DFT results

## orthorhombic Ga₂AlBP₄ (Amm2), -3% uniaxial strain parallel to [010]
GFN1-xTB (tight binding) results
atomic volume: 19.3 Å3/atom

## tetragonal Li₂Be₂PSb (P4mm)
HSE06 results
calculated E_g^dir: 1.445 eV

## orthorhombic ScGaAl₂N₄ (Cmmm), under biaxial strain of -1% in the (100) plane
HSE06+BSE results
n_BSE(589 nm): 2.577

## monoclinic Zn₃AsI₃ (Pm)
LDA results
conduction-band effective mass: 0.13 mₑ

## monoclinic Zr₂TiO (C2/c)
r2SCAN results
near-Fermi-level density of states (DOS, window half-width ≈ 0.4 eV): 0.634 states/eV per atom
max. Γ phonon freq. (computed cell): 477.8 cm^-1
Zr₃O–Ti₃O mixing energy (R3̄c endmembers as reference): 45.94 meV atom⁻¹

## AlB2-type MgB2 (P6/mmm)
BLYP results
atomic volume: 10.0 Å3/atom
expt.: volume 9.68 Å³/atom (diffraction)

## orthorhombic Sc₄As₃Te (Cmmm)
MS1 results
atomic volume: 21.9 Å3/atom

## tetragonal ordered Na₁.₅Li₀.₅Te (P4̄m2)
BEEF-vdW results
remark: doubtful: the result may have an error that comes from the set-up or the analysis; without LO-TO splitting
highest-frequency Γ mode without LO–TO splitting: 397 cm^-1

## orthorhombic PtSi (platinum monosilicide) (Cmcm)
WC results
near-Fermi-level density of states (DOS, window half-width ≈ 0.2 eV): 0.340 states/eV per atom
average band velocity magnitude at E_F: 5.244 10⁵ m/s

## monoclinic TiVGe₂Si₂ (C2)
HSE06 results
formation enthalpy: -0.39 eV per atom

## velikite (Cu₂HgSnS₄), under biaxial strain of -1.5% in the (001) plane
r2SCAN results
atomic volume: 21.1 Å3/atom

## orthorhombic BaAl₂O₄ (barium aluminum oxide) (Ama2)
PBEsol results
calculated E_g^dir: 3.934 eV
expt.: BaAl2O4 (P63): band gap 5.8 eV (approximate)

## orthorhombic Mn₂CoRu₃Sn₂ (Fmmm)
PBEsol+DMFT results
largest screened d-shell local moment in the paramagnetic phase: 3.614 μB
largest equal-time local magnetic moment of any d shell: 3.772 μB

## AlSbO3 (R3m)
HSE06 results
calculated band-gap energy: 4.29 eV

## monoclinic Zn₃SSe₂ (Cc)
r2SCAN results
low-frequency dielectric constant: 9.2

## BaPbI (R-3m)
rev-vdW-DF2 results
polycrystalline shear modulus in the Voigt-Reuss-Hill approximation: 7.68 GPa
E_VRH: 20.01 GPa
c11: 32.49 GPa
c12: 16.50 GPa
c13: 11.68 GPa
c33: 17.68 GPa

## tetragonal Ti₅MoSi₂ (P4̄m2)
PBEsol results
remark: without LO-TO splitting
highest-frequency Γ mode without LO–TO splitting: 327 cm^-1

## 1T-stannic selenide, ε = +2.25% along [11̄00], all other strain components zero
r²SCAN+D3(BJ) results
average nearest-neighbor distance: 2.715 angstrom
shortest Sn–neighbor distance in the first coordination shell: 2.715 angstrom
maximum first-shell Sn–neighbour separation r_max: 2.744 angstrom

## rhombohedral GePb₃C₃Sn (R3m)
r2SCAN results
near-Fermi-level density of states (DOS, window half-width ≈ 0.2 eV): 0.342 states/eV per atom

## γ′-Ni3Al (Pm-3m), -1% uniaxial strain along [001]
vdW-DF2 results
near-Fermi-level density of states (DOS, window half-width ≈ 0.2 eV): 0.956 states/eV per atom
average band velocity magnitude at E_F: 2.314 10⁵ m/s
spin polarization around the Fermi energy: -44.20 %
maximum spin magnetic moment on a single atom: 0.250 μB
E_strain: 0.374 meV atom⁻¹
uniaxial normal stress (compression negative): -0.989 GPa
expt.: unstrained Ni3Al (cubic Cu3Au type (L1_2), Pm-3m): ordered moment 0.075 μB (for Ni, magnetisation)

## trigonal GaAl₂As₃ (P31m)
GFN1-xTB (tight binding) results
B_0: 64 GPa

## orthorhombic In₃AlP₃Sb (Pmm2), under biaxial strain of +3% in the (100) plane
r2SCAN results
atomic volume: 27.6 Å3/atom

## tetragonal Ta₃Cr (P4/mmm)
r²SCAN+SOC results
near-Fermi-level density of states (DOS, window half-width ≈ 0.2 eV): 1.220 states/eV per atom

## cubic ordered Mg₀.₂₅Zn₀.₇₅O (P4̄3m)
DD-r²SCANH results
calculated E_g^dir: 3.855 eV
expt.: Mg0.25Zn0.75O (alloy, P63mc): band gap 3.83 eV (film, optical absorption)

## monoclinic ZrTiGe₂Si₂ (C2/m)
PBEsol results
remark: without LO-TO splitting
highest-frequency Γ mode without LO–TO splitting: 294 cm^-1

## Zr6Ta3IrRh2 (Cmmm)
PET-MAD-S 1.6 (machine-learned potential) results
max. Γ phonon freq. (computed cell): 211.1 cm^-1
Zr₂TaRh–Zr₂TaIr mixing energy (P4/mmm endmembers as reference): -3.876 meV atom⁻¹

## orthorhombic CaO₂ (calcium dioxide) (Cmcm), fixed SrO₂ cell
PBEsol results
average nearest-neighbor distance: 1.803 angstrom
Ca-site bond length averaged over the 8 nearest neighbours: 2.515 angstrom

## TiIrRhIn (I-4m2)
PBEsol+SOC results
near-Fermi-level density of states (DOS, window half-width ≈ 0.2 eV): 0.314 states/eV per atom
average band velocity magnitude at E_F: 5.932 10⁵ m/s

## InSbS4 (C2/m)
rVV10 results
remark: doubtful: it includes the strain energy of another functional's geometry
formation enthalpy: -0.33 eV per atom

## trigonal Pb₃GeSn₂ (P3m1)
r2SCAN results
atomic volume: 36.4 Å3/atom

## tetragonal La₂AuCu (P4/mmm)
HSE06 results
formation enthalpy: -0.48 eV per atom

## SrCaPt3Zn (R3m), at 10 GPa
HSE06 results
wavenumber of the lowest-lying optical phonon at the Brillouin zone centre (negative if imaginary): 86.11 cm^-1